stishovite (SiO2) / PBEsol / mean atomic volume 7.9 Å3/atom; vs measured: volume = 7.79 Å³/atom (diffraction)
WSi2 (tungsten silicide) in Immm, Zn atom occupying a Si lattice site, (100)-oriented, in-plane biaxial strain of -0.5%, 1 of 18 sites doped / PBEsol (remark: doubtful) / electronic DOS in a window of about ±0.4 eV centered on the Fermi energy 0.216 states/eV per atom
Li-Au-Cu-In compound LiAuCuIn in F-43m / PET-OMAD-S (machine-learned potential) / mean atomic volume 15.2 Å3/atom
FeB-type TiSi in Pnma, (001) surface, film thickness 7.4 Å / PBEsol / ⟨dNN⟩ 2.442 angstrom / height difference between the highest and lowest nuclei in the film 6.567 angstrom / minimum distance between any two atoms 2.355 angstrom
In8SeS5 in P2/m / SevenNet-0 (machine-learned potential) (remark: doubtful: it relaxed to a cell whose proportions differ from the given one's by over 8%) / mean atomic volume 27.3 Å3/atom
Sn2Ge2SeS2Te in Pm / rev-vdW-DF2 / theoretical density 5.233 g/cm^3 / ⟨dNN⟩ 2.593 angstrom / a-axis lattice constant 4.650 angstrom / cell parameter along the b axis 3.991 angstrom / lattice constant c 11.17 angstrom / ∠(a, c) of the conventional cell 90.18 °
CdCl2 (cadmium chloride) in R-3m, two-dimensional structure, 1 ML / LDA / electron affinity 3.92 eV
diamond-cubic Ge in Fd-3m / MACE-MPA-0 (machine-learned potential) / mean atomic volume 23.4 Å3/atom; vs measured: volume = 22.63 Å³/atom (diffraction)
Ni-Pd compound NiPd in R-3m, (11-20) surface, film thickness 6.6 Å / LDA / electronic DOS in a window of about ±0.2 eV centered on the Fermi energy 1.592 states/eV per atom / spin polarization around the Fermi energy -74.28 % / maximum spin magnetic moment on a single atom 0.885 μB
Sc2InAlN4 (scandium indium aluminum nitride) in Pmmm / PBE (remark: doubtful) / mean high-frequency relative permittivity 9.981
massicot (PbO), Ga atom occupying a Pb lattice site, site fraction 1/16 / rVV10 (remark: doubtful) / calculated max. energy gap near EF 1.074 eV; vs measured: undoped PbO (Pbcm): band gap = 2.7 eV (at an unstated temperature)
TiWC2 (titanium tungsten carbide) in R-3m, (11-20) surface, film thickness 9.1 Å / PBE (remark: doubtful: it includes the strain energy of another functional's geometry) / γ_surf 2.92 J/m²